With PBEsol, we obtain for trigonal InAl3N3P (space group P3m1) an electronic density of states near the Fermi level (within about 0.2 eV) of 0.087 states/eV per atom.

With HISS+SOC, we obtain for Cu2ThSb2 (space group P-3m1) an electronic density of states near the Fermi level (within about 0.2 eV) of 0.059 states/eV per atom.

With HISS, we obtain for TiPt2 (space group I4/mmm) (on the lattice of HfPt2) an electronic density of states near the Fermi level (within about 0.2 eV) of 0.345 states/eV per atom and a Fermi-surface average of v_F of 4.121 10⁵ m/s.

With LDA, we obtain for TiAu2Ga (space group Fm-3m) (remark: doubtful: the average over energy may be far from the value at the Fermi level itself, and can even change the other way) an electronic density of states near the Fermi level (within about 0.2 eV) of 0.565 states/eV per atom.

With vdW-DF3-opt1, we obtain for hexagonal BaZnGa (space group P63/mmc) (at the lattice parameters of SrZnGa) an electronic density of states near the Fermi level (within about 0.2 eV) of 0.927 states/eV per atom.

With r2SCAN+SOC, we obtain for hexagonal Ta2CSb (space group P63/mmc) an electronic density of states near the Fermi level (within about 0.2 eV) of 0.403 states/eV per atom.

Calculations on tetragonal Ti4CuAg (space group P4/mmm) (at the lattice parameters of Ti4AuAg) with r2SCAN yield an electronic density of states near the Fermi level (within about 0.2 eV) of 0.590 states/eV per atom, an intraband plasma frequency ω_p (isotropic average) of 2.901 eV, a bare in-plane plasma frequency ω_p,ab of 3.058 eV, an intraband plasma energy for polarisation parallel to the c axis of 2.560 eV, a directionally averaged resistivity–mean free path product of 19.10 10⁻¹⁶ Ω m² and a basal-plane ρλ of 17.09 10⁻¹⁶ Ω m².

With PBEsol, we obtain for Sr2Li2SiGe (space group P4mm) an electronic density of states near the Fermi level (within about 0.2 eV) of 0.617 states/eV per atom, a G_VRH of 22.88 GPa, a Young's modulus (Voigt–Reuss–Hill average) of 56.62 GPa, a single-crystal elastic constant C11 of 72.20 GPa, a single-crystal elastic constant C12 of 16.85 GPa and a single-crystal elastic constant C13 of 22.97 GPa.

Calculations on monoclinic VTaC (space group P21/m) (at the lattice parameters of TiTaC) with r2SCAN+SOC yield an electronic density of states near the Fermi level (within about 0.2 eV) of 0.372 states/eV per atom.

With AM05, we obtain for Ti3VC2N2 (space group Cmmm) an electronic density of states near the Fermi level (within about 0.2 eV) of 0.441 states/eV per atom.

With WC, we obtain for monoclinic WAs2 (space group C2/m) (uniaxial strain ∥ [010]: +3%, transverse dimensions constant) an electronic density of states near the Fermi level (within about 0.2 eV) of 0.435 states/eV per atom.

With r2SCAN+D3(BJ)-ATM, we obtain for tetragonal LaSc2Ga3 (space group P4/mmm) (under biaxial strain of +1.6% in the (001) plane) an electronic density of states near the Fermi level (within about 0.2 eV) of 0.464 states/eV per atom, a strain energy per atom of 3.588 meV per atom and a direction-averaged in-plane stress σ_ip (positive for tension) of 1.642 GPa.

Calculations on hexagonal Hf4AsGeN2 (space group P-6m2) (at the lattice parameters of Hf4AuGeN2) with HSE06 yield an electronic density of states near the Fermi level (within about 0.2 eV) of 0.294 states/eV per atom.

Calculations on rock-salt TaC (space group Fm-3m) with SCAN yield an electronic density of states near the Fermi level (within about 0.2 eV) of 0.298 states/eV per atom, a Fermi-surface average of v_F of 10.01 10⁵ m/s, an intraband plasma frequency ω_p (isotropic average) of 8.521 eV and a directionally averaged resistivity–mean free path product of 6.892 10⁻¹⁶ Ω m². When TaC (Fm-3m) is measured, the plasma energy is 7.9 eV (fit to optical phase data).

With r2SCAN, we obtain for trigonal Sc6O (space group P-31m) an electronic density of states near the Fermi level (within about 0.2 eV) of 1.439 states/eV per atom.

With rev-vdW-DF2, we obtain for cubic Hf3Sn (space group Pm-3n) an electronic density of states near the Fermi level (within about 0.2 eV) of 1.232 states/eV per atom, a G_VRH of 38.48 GPa, a Young's modulus (Voigt–Reuss–Hill average) of 104.0 GPa, a single-crystal elastic constant C11 of 226.6 GPa, a single-crystal elastic constant C12 of 61.41 GPa and a single-crystal elastic constant C44 of 21.78 GPa.